Simulation summary

compound  space group  system  functional  remark  result  measured
RuIr  P3m1  -  GGA-PBEsol  -  density of states N(E) averaged over approximately EF ± 0.2 eV 0.865 states/eV per atom  -
InAl3AsBi3  Cm  -  r²SCAN  -  enthalpy of formation -0.1 eV atom⁻¹  -
Sr2CdFeO4  I4/mmm  -2.4% isotropic strain within the (100) plane  BLYP  -  density of states N(E) averaged over approximately EF ± 0.2 eV 0.508 states/eV per atom; near-EF spin polarization -71.15 %; maximum site-projected spin moment 2.440 μ_B  -
RbZnCO3F  P-6m2  -  DFT-LDA  without LO-TO splitting  highest Γ-point phonon frequency 1525 cm^-1  -
Ag3Pd3GaSb  R3m  -  GGA-PBE  -  average volume per atom 17 Å³ per atom  -
Rb2Na4Mn2O5  P42/mnm  -  PBE+U  -  net spin moment 0.0 μB/atom  -
fluorite-type PtIn2  -  -  GGA-PBEsol  -  bulk elastic modulus 108 GPa  -
AsSe  P-3m1  -  DFT-LDA  -  average volume per atom 21 Å³ per atom  AsSe (P21/c): volume = 26.63 Å³/atom (diffraction)
hcp Co  P63/mmc  -  vdW-DF  -  lowest zone-center optical phonon frequency (negative if imaginary) 115.7 cm^-1  -
BaPbSn2O6  P4/mmm  -  r²SCAN  -  electron band mass 0.23 m_e  -
MgCdZn2Si2O8  C2  -1% isotropic strain within the (010) plane  r²SCAN  -  average volume per atom 12 Å³ per atom  -
ordered SnS0.5Se1.5  P-3m1  ε_biax = +3% in the (0001) plane, all other strains zero  PBE+D3(BJ)  -  calculated energy band gap 0.4 eV  -
GdCo4Al  P6/mmm  -  PBE+U  -  unit-cell parameter a 8.633 Å; unit-cell edge length c 4.012 Å  -
pre-perovskite PbTiO3  I4/m  -1.5% isotropic strain within the (001) plane  GGA-PBE  -  average volume per atom 15 Å³ per atom  unstrained PbTiO3 (I4/m): volume = 14.65 Å³/atom (293 K, diffraction)
HfGe3O8  Cmmm  -  GGA-PBE  -  electron band mass 0.27 m_e  -
Co2ZrSnH6  Amm2  no spin  optB86b-vdW  -  density of states N(E) averaged over approximately EF ± 0.2 eV 0.489 states/eV per atom  -
orthorhombic tridymite (SiO2)  C2221  -  GGA-PBEsol  -  average volume per atom 15 Å³ per atom  volume = 15.08 Å³/atom (diffraction)
Be3CdS3Se  R3m  -  PBE+D3  -  average volume per atom 17 Å³ per atom  -
Ce  Im-3m  -  GGA-PBEsol  -  density of states N(E) averaged over approximately EF ± 0.4 eV 4.327 states/eV per atom; structural energy difference ΔE relative to the fcc phase 231.8 meV/atom  -
GeSi4C4Sn  R3m  +0.8% biaxial strain in the (0001) plane  SevenNet-0 (machine-learned potential)  -  energy relative to the unstrained structure 1.504 meV/atom; mean biaxial stress (tension positive) 2.264 GPa  -
FeVO4  Cmcm  -  PBE+U  -  average volume per atom 12 Å³ per atom  volume = 11.86 Å³/atom (diffraction)
RhNiAl2  P4/mmm  -  PW91  without LO-TO splitting  highest Γ-point phonon frequency 392 cm^-1  -
ZrSiC2  P63mc  -  HSEsol  -  calculated Eg^dir 1.532 eV  -
Ga3Al3N5As  Cm  -2% isotropic strain within the (010) plane  PET-OMat-S (machine-learned potential)  -  energy relative to the unstrained structure 9.095 meV/atom; mean biaxial stress (tension positive) -5.471 GPa  -